Computed values

Experimentally, Si (Fd-3m) has a highest zone-centre phonon of 520.4 cm⁻¹ (diamond cubic, Raman spectroscopy). Within GGA-PBE, diamond cubic silicon (Fd-3m) (remark: without LO-TO splitting) is found to have a highest optical phonon frequency at Γ of 502 cm⁻¹.
ordered Ge0.75Si0.25 (P3m1) was studied in r²SCAN (remark: without LO-TO splitting), where its highest optical phonon frequency at Γ equals 405 cm⁻¹.